DFT-r2SCAN gives ZrIr2Zn (P4/mmm) ((110)-plane biaxial strain: +0.75%) a lattice parameter a of 4.175 Å, a c lattice constant of 3.592 Å, a D_calc of 14.35 g/cm^3, an average nearest-neighbor distance of 2.754 Å, a distance from zirconium to the closest atom in its first coordination shell of 2.754 Å and a d_max from Zr to its first coordination shell of 2.972 Å. DFT-r2SCAN predicts that Ga2TaAsO8 (Cmmm) has a lattice parameter a of 6.301 Å, a unit-cell parameter b of 6.522 Å, a c lattice constant of 5.947 Å, a D_calc of 7.111 g/cm^3, an average nearest-neighbor distance of 1.888 Å and a distance from arsenic to the closest atom in its first coordination shell of 1.834 Å. DFT-r2SCAN gives Ga3BN3P (P3m1) a lattice parameter a of 3.184 Å, a c lattice constant of 10.55 Å, a D_calc of 5.250 g/cm^3 and an average nearest-neighbor distance of 1.861 Å. HSE06+D3 gives SnH3Cl (Cmc2_1) (pressurized to 4 GPa) a lattice parameter a of 6.985 Å, a unit-cell parameter b of 5.257 Å, a c lattice constant of 7.935 Å, a D_calc of 3.584 g/cm^3, an average nearest-neighbor distance of 1.833 Å and an average nearest-neighbor distance at the 3-coordinate Sn site of 1.677 Å. When SrO2 (I4/mmm) is measured, the density is 4.78 g/cm³. DFT-HSE06 gives SrO2 (Immm) a lattice parameter a of 4.208 Å, a unit-cell parameter b of 4.450 Å, a c lattice constant of 4.907 Å, a D_calc of 4.322 g/cm^3, an average nearest-neighbor distance of 1.841 Å and a distance from oxygen to the closest atom in its first coordination shell of 1.480 Å. DFT-r2SCAN gives Sc3AlO (P6_3/mmc) a lattice parameter a of 6.202 Å, a c lattice constant of 5.128 Å, a D_calc of 3.458 g/cm^3 and an average nearest-neighbor distance of 2.386 Å. In the lab, unstrained Si (cubic, Fd-3m) shows a density of 2.33 g/cm³ (298 K). In the lab, unstrained Si (δ-Si, α-La type, P63/mmc) shows a = 3.8, c = 6.28 Å (decompressed from β-Si). DFT-r2SCAN predicts that lonsdaleite Si (+0.5% strain applied along the [0001] axis) has a lattice parameter a of 3.827 Å, a c lattice constant of 6.367 Å, a D_calc of 2.310 g/cm^3, an average nearest-neighbor distance of 2.352 Å, a distance from silicon to the closest atom in its first coordination shell of 2.352 Å and a d_max from Si to its first coordination shell of 2.377 Å. In the lab, KLaO2 (R-3m) shows a = 3.7, c = 18.71 Å (diffraction) and a density of 4.72 g/cm³ (α-NaFeO2 type, X-ray density). DFT-PBEsol predicts that KLaO2 (R-3m) has a lattice parameter a of 3.690 Å, a c lattice constant of 18.53 Å, a D_calc of 4.789 g/cm^3 and an average nearest-neighbor distance of 2.543 Å. Experiment gives Cu2SiS3 (high-temperature form, Cmc21) a = 3.684, c = 6.004 Å (298 K, on the paper's own axes). Experiment gives unstrained Cu2SiS3 (high-temperature form, Cmc21) a density of 3.81 g/cm³. DFT-r2SCAN predicts that Cu2SiS3 (Cmc2_1) ((010)-plane biaxial strain: +1.5%) has a lattice parameter a of 11.07 Å, a unit-cell parameter b of 6.278 Å, a c lattice constant of 6.133 Å, a D_calc of 3.916 g/cm^3, an average nearest-neighbor distance of 2.181 Å and a distance from copper to the closest atom in its first coordination shell of 2.284 Å. DFT-HSE06 gives Pb3CdSnS5 (R3m) (+1% strain applied along the [0001] axis) a lattice parameter a of 4.110 Å, a c lattice constant of 51.03 Å, a D_calc of 6.758 g/cm^3, an average nearest-neighbor distance of 2.891 Å, a distance from tin to the closest atom in its first coordination shell of 2.896 Å and a d_max from Sn to its first coordination shell of 2.917 Å. DFT-r2SCAN gives Zn2SnPbSb4 (I-4) (at 6 GPa) a lattice parameter a of 6.132 Å, a c lattice constant of 12.37 Å, a D_calc of 6.739 g/cm^3, an average nearest-neighbor distance of 2.606 Å, a distance from lead to the closest atom in its first coordination shell of 2.824 Å and a d_max from Pb to its first coordination shell of 2.824 Å. r2SCAN+D3(BJ) gives HfSnS2Te2 (P3m1) (+2% uniaxial strain along [11-20]) a lattice parameter a of 3.837 Å, a c lattice constant of 12.85 Å, a D_calc of 6.171 g/cm^3, an average nearest-neighbor distance of 2.679 Å, a distance from sulfur to the closest atom in its first coordination shell of 2.545 Å and a d_max from S to its first coordination shell of 2.655 Å.